DFT results

formula; symmetry; case; observed; functional; remark; IP [eV]
HfZrS2Se2; No. 12; freestanding sheet, 2-layer slab; -; DFT-LDA; -; 5.86
rock-salt BaTe; Fm-3m; (110) surface, 7.5 Å film; BaTe (cubic, Fm-3m): ionisation energy 4.8 eV (298 K, photoelectric threshold); HSE06@PBE; -; 4.07
In2Ga2SSe3; No. 8; freestanding sheet, number of layers: 1; -; PBE+rVV10L; doubtful; 6.16
ordered In0.25Ga0.75Se; No. 8; freestanding sheet, 2-layer slab; -; PBE+D3; doubtful; 5.59
low quartz (silicon(IV) oxide); -; (0001) facet, 16.3 Å thick film; SiO2 (amorphous): ionisation energy 9.4 eV; DFT (PBEsol); -; 8.38
(11-20)-oriented 15R-zinc monosulfide surface; -; 3.8 Å thick film; ZnS (phase not stated): ionisation energy 7.5 eV; DFT (PBEsol); -; 6.14
InGaAl2P4; Cm; (010) surface, 6.0 Å film; -; HSE06@PBE; -; 5.95
3R-molybdenum(IV) selenide; -; freestanding sheet, 2-layer slab; -; HSE06@PBE; doubtful; 5.14
sinoite (disilicon dinitride oxide); -; (0 1 0) facet, 8.3 Å thick film; -; DFT (PBEsol); -; 6.60
ZnSiN2 (zinc silicon nitride); No. 156; (11-20) facet, 9.2 Å thick film; -; RPBE; -; 4.83
BiSb (bismuth antimonide); No. 160; (11-20) facet, 11.0 Å thick film; -; DFT (PBEsol); -; 4.23
InGaAlAs3; -; film, in (010) orientation,, ~10 Å thick ({100} of the parent tetragonal lattice); -; DFT (PBE); -; 4.95
(1 0 0)-oriented ordered Si0.5Ge0.25Sn0.25 surface; No. 51; hydrogen-terminated film, 6.0 Å thick; -; DFT (PBE); -; 4.52
(1 0 0)-oriented Si2CN4 surface; No. 41; 5.5 Å thick film; -; PBE+D3; -; 6.60
CdCl2 (cadmium dichloride); No. 166; freestanding sheet, 4-layer slab; -; HSE06@PBE; -; 8.91
(1 1 0)-oriented 3C-carborundum surface; -; hydrogen-terminated film, 9.3 Å thick; -; PBEsol+D3(BJ); -; 5.08
(11-20)-oriented CuPt-ordered In0.5Ga0.5As surface; -; 4.2 Å thick film; -; r2SCAN meta-GGA; -; 5.44
GaAlP2; -; (11-20) film, about 8 Å thick ({110} on the underlying cubic axes), with Sb for the outermost P; -; vdW-DF; -; 4.13
Cs2SnI6; Fm-3m; (111) surface, 7.0 Å film; Cs2SnI6 (Fm-3m): ionisation energy 5.94 eV (powder, 300 K, UPS); DFT-LDA; -; 5.86
Pt3S2Se4; No. 12; freestanding sheet, 2-layer slab; -; PBE0; -; 5.72
Sn3S2Te3Se; -; freestanding sheet; -; PBE+D3; doubtful; 5.49
(11-20)-oriented layered hexagonal aluminium nitride surface; No. 194; 9.9 Å thick film; AlN (P63mc): ionisation energy 9.5 eV (air-exposed epitaxial film, unchanged after sputter and anneal, synchrotron ARUPS); DFT (PBE); -; 4.77
(0 0 1)-oriented rock-salt barium monoselenide surface; No. 225; 16.7 Å thick film; BaSe (cubic, Fm-3m): ionisation energy 4.7 eV (298 K, photoelectric threshold); r²SCAN+D3(BJ); -; 4.41
LaYO3 (lanthanum yttriate); No. 164; (11-20) facet, 5.6 Å thick film; -; DFT-LDA; doubtful: the cell's symmetry or starting geometry may have kept it from a lower structure; 4.06
ordered GaSe0.5S0.5; No. 164; freestanding sheet, number of layers: 1; -; PBE+D3(BJ); doubtful; 6.16
(0 1 0)-oriented Y2ScInN4 surface; No. 12; 6.7 Å thick film; -; r²SCAN+D3(BJ)-ATM; -; 3.76
ordered TaAs0.5P0.5; -; film, in (11-20) orientation,, ~10 Å thick, outermost As replaced by Bi; -; HSE06 hybrid DFT; doubtful: the step to a band edge, which was taken from another method's bands, may not hold here; 4.18
CdTeMoO6; No. 113; freestanding sheet, number of layers: 1; -; r²SCAN+D3(BJ); -; 8.30
(1 1 0)-oriented Cs2PdF6 surface; No. 225; 9.5 Å thick film; -; DFT (PBE); -; 7.08
(11-20)-oriented ordered Hg0.5Zn0.5S surface; No. 156; 5.9 Å thick film; -; DFT (PBE); -; 5.98
gamma-GaSe; R3m; sheet, 1 layer; GaSe (phase not stated): ionisation energy 5.4 eV; HSE06@PBE; -; 6.30
AlSb (aluminium antimonide); No. 216; (1 1 0) facet, 19.8 Å thick film; ionisation energy 5.22 eV ((110) face); PW91; -; 4.82